{"formula": "ZrSnSSe3", "sg": "P3m1", "xc": "vdW-DF", "volume [Å³ per atom]": 28.1}
{"formula": "CrB4", "sg": "Immm", "case": "+1.6% uniaxial strain along [100]", "xc": "DFT (r2SCAN)", "lowest optical phonon at the zone centre (negative if imaginary) [cm⁻¹]": 382.1}
{"formula": "Sc5Nb2O12", "sg": "C2/m", "case": "biaxially strained by -1% in the (100) plane", "xc": "hybrid DFT (HSE06)", "volume [Å³ per atom]": 11.4}
{"formula": "GaAl3NAs3", "sg": "R3m", "xc": "HLE17", "density of states within about 0.2 eV of the Fermi level [states/eV per atom]": 0.056}
{"formula": "Sr2RuGa", "sg": "R3m", "case": "at 3 GPa", "xc": "DFT (PBEsol)", "remark": "without LO-TO splitting", "top optical phonon [cm⁻¹]": 265}
{"formula": "TlAuI2", "sg": "C2/m", "case": "+0.5% strain applied along the [001] axis", "xc": "DFT (PBEsol)", "energy relative to the unstrained cell [meV/atom]": 0.033, "uniaxial stress, positive in tension [GPa]": 0.058}
{"formula": "Sr2HfO4", "sg": "Pbam", "xc": "hybrid DFT (HSE06)", "calculated smallest direct gap [eV]": 5.026}
{"formula": "MnFe2Co3", "sg": "P4/mmm", "case": "(110) in-plane biaxial strain of +2.4%, no out-of-plane cell relaxation", "xc": "DFT (r2SCAN)", "density of states within about 0.2 eV of the Fermi level [states/eV per atom]": 0.263, "spin polarisation near the Fermi level [%]": 11.13, "largest spin moment on one atom [μB]": 3.465, "energy relative to the unstrained cell [meV/atom]": 19.21, "mean in-plane stress, positive in tension [GPa]": 10.38}
{"formula": "Co2Ir", "sg": "P-6m2", "xc": "DFT (PBEsol)", "remark": "not the ground state", "elastic constant C13 [GPa]": 139.5, "elastic constant C33 [GPa]": 423.7, "elastic constant C44 [GPa]": 113.8, "largest spin moment on one atom [μB]": 1.714, "Poisson's ratio (Hill average)": 0.275, "longitudinal speed of sound in a polycrystal [km/s]": 5.565}
{"formula": "B2 TiRe", "xc": "r²SCAN+SOC", "energy of formation [eV per atom]": -0.42}
{"formula": "B2 ruthenium aluminide", "sg": "Pm-3m", "xc": "DFT-LDA", "volume [Å³ per atom]": 12.9, "lab value": "volume 13.39 Å³/atom (diffraction)"}
{"formula": "InAlP2", "sg": "P3m1", "case": "-0.75% strain applied along the [0001] axis", "xc": "GW (G₀W₀@r²SCAN)", "calculated band gap [eV]": 2.34, "lab value": "In0.5Al0.5P (zincblende random alloy, F-43m): smallest direct gap 2.6 eV (film, low-temperature optical absorption)"}
{"formula": "ZrTa3Si2", "sg": "Fmm2", "xc": "DFT (PBEsol)", "energy of formation [eV per atom]": -0.64}
{"formula": "V2Sn", "sg": "I4/mmm", "case": "at a pressure of 9 GPa", "xc": "hybrid DFT (HSE06)", "density of states within about 0.2 eV of the Fermi level [states/eV per atom]": 0.449, "mean Fermi velocity [10⁵ m/s]": 4.464}
{"formula": "HfNbTa2Ge2", "sg": "Cmcm", "xc": "DFT (r2SCAN)", "remark": "doubtful: the cell and its end members may not have kept one structure", "energy of mixing from HfTaGe and NbTaGe in the I4/mmm structure [meV/atom]": -7.108}
{"formula": "Fr4Na4Te3Se", "sg": "I4mm", "case": "+3% uniaxial strain along [110]", "xc": "hybrid DFT (HSE06)", "volume [Å³ per atom]": 40.8}
{"formula": "B6SbP5", "sg": "P31m", "xc": "r²SCAN+D3(BJ)", "hole mass (harmonic mean over directions) [m_e]": 0.355, "highest zone-centre vibration of the computed cell [cm⁻¹]": 840.4, "energy of mixing from BP and BSb in the P63mc structure [meV/atom]": 49.78}
{"formula": "Cu2InBSe4", "sg": "I-4", "xc": "PET-MAD-S 1.6 (machine-learned potential)", "elastic constant C44 [GPa]": 42.30, "Poisson's ratio (Hill average)": 0.304, "longitudinal speed of sound in a polycrystal [km/s]": 4.424, "transverse speed of sound in a polycrystal [km/s]": 2.347, "elastic Debye temperature [K]": 285.0}
{"formula": "Pd3Se2", "sg": "R32", "case": "at a pressure of 2.5 GPa", "xc": "PBEsol+SOC", "density of states within about 0.2 eV of the Fermi level [states/eV per atom]": 0.360}
{"formula": "Ni7Ag", "sg": "Fm-3m", "xc": "OFR2", "density of states within about 0.2 eV of the Fermi level [states/eV per atom]": 1.348, "spin polarisation near the Fermi level [%]": -76.19, "largest spin moment on one atom [μB]": 0.642}
{"formula": "BaRa3Pd2O6", "sg": "C2", "xc": "DFT (PBEsol)", "remark": "doubtful: the cell and its end members may not have kept one structure", "energy of mixing from Ra2PdO3 and Ba2PdO3 in the Immm structure [meV/atom]": 1.808}
{"formula": "Cs5RbCl2Br4", "sg": "C2/m", "xc": "r²SCAN+D3(BJ)", "energy of formation [eV per atom]": -2.21}
{"formula": "InGa2AlAs4", "sg": "Pmm2", "case": "+0.8% biaxial strain in the (001) plane", "xc": "hybrid DFT (HSE06)", "volume [Å³ per atom]": 24.4}
{"formula": "lithium aluminum selenide", "sg": "I-42d", "xc": "HISS", "calculated smallest direct gap [eV]": 4.299, "lab value": "LiAlSe2 (Pna21): band gap 3.6 eV (powder, optical band gap)"}
{"formula": "V4ZnAlN2", "sg": "P-6m2", "xc": "hybrid DFT (HSE06)", "calculated band gap [eV]": 0.00}
{"formula": "Mg2Si2PSbAs2", "sg": "C2", "xc": "DFT (PBEsol)", "remark": "doubtful", "static permittivity": 13.3}
{"formula": "Pb5Se4Te", "sg": "R-3m", "case": "(0001) in-plane biaxial strain of +2%, no out-of-plane cell relaxation", "xc": "SevenNet-0 (machine-learned potential)", "remark": "without LO-TO splitting", "top optical phonon [cm⁻¹]": 130}
{"formula": "RbOsF6", "sg": "R-3", "case": "fixed KOsF6 cell", "xc": "DFT (PBEsol)", "net moment [μB per atom]": 0.38}
{"formula": "KSbTe2", "sg": "R-3m", "xc": "PET-OMat-S (machine-learned potential)", "shear modulus (Hill average) [GPa]": 14.87, "Young's modulus (Hill average) [GPa]": 37.45, "elastic constant C11 [GPa]": 49.20, "elastic constant C12 [GPa]": 12.89, "elastic constant C13 [GPa]": 17.24, "elastic constant C33 [GPa]": 40.29}
{"formula": "scandium(III) sulfide", "sg": "R-3c", "xc": "DFT (PBEsol)", "shear modulus (Hill average) [GPa]": 33.99, "Young's modulus (Hill average) [GPa]": 90.26, "elastic constant C11 [GPa]": 125.9, "elastic constant C12 [GPa]": 69.53, "elastic constant C13 [GPa]": 66.02}
{"formula": "SrBeSbH", "sg": "P3m1", "xc": "DFT (r2SCAN)", "volume [Å³ per atom]": 19.2}
{"formula": "ZrAg2In", "sg": "F-43m", "xc": "DFT (PBEsol)", "bulk modulus [GPa]": 112}